Computed values

| Formula | Symmetry | System | Theory | Remark | Result | experiment |
|---|---|---|---|---|---|---|
| chalcopyrite AgGaSe2 | I-42d | on the r2SCAN structure | HSE06 | on the structure from r²SCAN, of the electrons alone, at long wavelengths | refr. index 2.63; optical birefringence 0.0294 | refractive index 2.57 (chalcopyrite), size of the birefringence 0.033 (at 10600 nm) |
| brownmillerite-type Sr2Co2O5 | Ima2, #46 | - | HSE06 | - | formation energy from the elements -2.06 eV per atom | - |
| paraelectric CsH2PO4 | - | - | PBE0 | - | computed smallest direct band-gap energy E_g,dir 7.79 eV | - |
| Cs3Bi2I6Cl3 | P-3m1 | - | revPBE | it relaxed far from the starting structure | computed energy band gap 2.36 eV | optical gap 2.07 eV |
| hcp Gd | P63/mmc, #194 | - | r2SCAN+rVV10 | - | bulk modulus B_0 39 GPa | bulk modulus 37.9 GPa (CRC handbook value) |
| Dy3Ga5O12 | Ia-3d | - | PBEsol | - | high-frequency dielectric constant ε_∞ 4.21 | - |
| Ba2CuTeO6 | C2/m | - | PBEsol | - | formation energy from the elements -1.87 eV per atom | - |
| cubic TiBr4 | - | - | OFR2 | - | computed smallest direct band-gap energy E_g,dir 2.83 eV | - |
| C14 ScMn2 | P63/mmc | - | r2SCAN | - | binding energy per atom relative to free atoms 3.62 eV per atom | - |
| B1 PbS | - | on the r2SCAN+rVV10 structure | DD-r2SCANH | - | computed smallest direct band-gap energy E_g,dir 0.86 eV | smallest direct gap 0.41 eV (rocksalt, 300 K, direct) |
| YCu2 | Imma | - | HSE06 | - | formation energy from the elements -0.23 eV per atom | - |
| NdB6 | Pm-3m, #221 | - | LDA | - | formation energy from the elements -0.48 eV per atom | formation enthalpy -327 kJ/mol (at 298 K) |
| TiRh | P4/mmm, #123 | - | r2SCAN | - | atomic volume 14.7 Å^3/atom | volume 14.60 Å³/atom (diffraction) |
| tetragonal LaOCl | P4/nmm, #129 | on the r2SCAN structure | PBE0 | - | computed energy band gap 6.44 eV | - |
| Fe3Al | Fm-3m | - | vdW-DF2 | - | a-axis length 5.840 Å | a = 5.812 Å (cubic) |
| orthorhombic LaGaO3 | Pnma | - | MS2 | - | bulk modulus B_0 173 GPa | bulk modulus 165 GPa (second-order Birch-Murnaghan fit to published V-P data) |